Calculated properties

Q: What does SevenNet-l3i5 (machine-learned potential) give for Cd1 S2 Se2 Zn3 (space group P3m1) (-3.6% biaxial strain in the (0001) plane, other dimensions held)?
A: The E_strained − E_unstrained is 26.50 meV per atom and the average in-plane stress (σ_xx + σ_yy)/2 (tensile > 0) is -5.487 GPa.

Task: estimate the HSE06@PBE result for Cs2 S2 Zn1 (space group Ibam).
Answer: calculated VBM–CBM gap 4.09 eV

Q: What does PET-OMat-S (machine-learned potential) give for Al1 N4 Sc2 Y1 (space group I4/mmm)?
A: The volume is 11.8 A^3/atom.

Q: What does LAK give for Al4 C1 N3 Ti8 (space group P-3m1) (-2% biaxial strain in the (0001) plane)?
A: The density of states within about 0.4 eV of the Fermi energy is 0.405 states/eV per atom.

Task: estimate the GGA-PBE result for Ga5 La2 Ni5 (space group Amm2).
Answer: a-axis length 5.209 Å, unit-cell edge length b 9.702 Å and c-axis lattice parameter 8.050 Å

In experiments on unstrained Pd1 S6 Ta2 (C2/m), the volume is 19.25 Å³/atom (diffraction).
Task: estimate the PBE+D3(BJ) result for Pd1 S6 Ta2 (space group C2/m) (+1.5% uniaxial strain along [010]).
Answer: volume 18.8 A^3/atom

Experimentally, In2Te3 (F-43m) has a volume of 35.18 Å³/atom (diffraction).
Task: estimate the vdW-DF-C09 result for Bi2Te3-type In2Te3.
Answer: volume 30.6 A^3/atom

Task: estimate the PET-OMAD-S (machine-learned potential) result for Hf1 W1 (space group Pm-3m) (+1.6% biaxial strain in the (110) plane) (remark: without LO-TO splitting).
Answer: highest optical phonon frequency at Γ 168 cm^-1

Task: estimate the GGA-PBEsol result for Ge2 Pb1 Si1 (space group R3m) (-2% biaxial strain in the (11-20) plane).
Answer: density of states within about 0.2 eV of the Fermi energy 0.132 states/eV per atom

Task: estimate the PET-OMat-S (machine-learned potential) result for an atomically thin sheet of Pt3 S1 Se4 Te1 (+1.6% uniaxial strain along a shortest lattice vector, other dimensions held).
Answer: E_strained − E_unstrained 1.913 meV per atom and uniaxial membrane stress (negative in compression) 0.956 N/m

Task: estimate the GGA-PBEsol result for vacancy-ordered double perovskite Cs2TeCl6 (-1.5% uniaxial strain along [110]) (remark: doubtful).
Answer: hole eff. mass (directional harmonic avg.) 1.999 m₀

Q: What does HSE06+D3(BJ) give for Cu3Bi (space group Fm-3m)?
A: The calculated VBM–CBM gap is 0.00 eV.

Task: estimate the GGA-PBE result for Ag1 Ba2 Sb1 (space group Fm-3m) (+3.38% shear strain between [110] and [001]).
Answer: average nearest-neighbor distance ⟨d_NN⟩ 3.563 Å, shortest center-to-vertex distance in the Sb coordination polyhedron 3.576 Å and longest Sb bond length in the first coordination shell 3.674 Å

Q: What does WC give for Sb1 Si1 (space group P-6m2)?
A: The density of states within about 0.2 eV of the Fermi energy is 0.500 states/eV per atom and the average electron speed at the Fermi level is 12.79 10⁵ m/s.

Task: estimate the GGA-PBEsol result for Al3 As1 N1 P1 (space group Cm).
Answer: ΔE_f -0.54 eV/atom

When Te (P3121) is measured, a = 4.457, c = 5.927 Å (hexagonal) and the density is 6.24 g/cm³ (hexagonal-rhombohedral, 293 K).
Task: estimate the GGA-PBEsol result for trigonal Te (space group P3_121).
Answer: a-axis length 4.314 Å, c-axis lattice parameter 5.962 Å, volumetric mass density 6.616 g cm⁻³ and average nearest-neighbor distance ⟨d_NN⟩ 2.912 Å

Q: What does rSCAN give for hcp Mg?
A: The softest optical mode frequency at q = 0 (negative if unstable) is 131.4 cm^-1.

Task: estimate the PBE+D3(BJ) result for gamma-InSe (+2% uniaxial strain along [0001]).
Answer: average transverse strain -0.271 %

In the lab, unstrained O2 Si1 (C2/c) shows a volume of 17.22 Å³/atom (diffraction).
Q: What does AM05 give for O2 Si1 (space group C2/c) (+0.8% biaxial strain in the (010) plane)?
A: The volume is 16.1 A^3/atom.

Task: estimate the GGA-PBEsol result for BaSrHf2O6 (space group P4/mmm).
Answer: orientationally averaged electronic relative permittivity ε_r,∞ 4.581, isotropically averaged refractive index n(λ → ∞) 2.140 and birefringence (n_e − n_o) 0.001

In the lab, GaN (P63mc) shows a C33 of 390 GPa (wurtzite, 298 K), a C44 of 100.1 GPa (wurtzite, 0 K, through-thickness acoustic resonance), a Poisson's ratio of 0.18 (single crystal, 298 K), a microindentation hardness of 12 GPa (300 K), a longitudinal speed of sound of 8 km/s (wurtzite) and a transverse speed of sound of 4.444 km/s (single crystal, average of measured single-crystal elastic constants).
Q: What does GGA-PBEsol give for wurtzite GaN (space group P63mc)?
A: The C33 is 383.3 GPa, the C44 is 92.10 GPa, the Poisson's ratio from the Hill-averaged bulk and shear moduli is 0.259, the Vickers hardness (empirical model) is 16.34 GPa, the longitudinal sound velocity v_l (polycrystalline) is 7.374 km s⁻¹ and the polycrystalline transverse sound velocity is 4.205 km s⁻¹.

Task: estimate the DFT-LDA result for Co1 Mn1 Ni1 Pd1 (space group Pmmm) (-3% biaxial strain in the (100) plane, other dimensions held).
Answer: density of states within about 0.2 eV of the Fermi energy 1.508 states/eV per atom, average electron speed at the Fermi level 2.129 10⁵ m/s, spin polarization P close to the Fermi level 8.94 % and max. atomic spin moment m_s 2.807 μ_B

Q: What does PET-MAD-S 1.6 (machine-learned potential) give for an atomically thin sheet of Nb1 Sn1 Te4?
A: The ΔE_f is -0.30 eV/atom.

Q: What does DFT-LDA give for CuInAsCl (space group R3m)?
A: The density of states within about 0.2 eV of the Fermi energy is 0.399 states/eV per atom.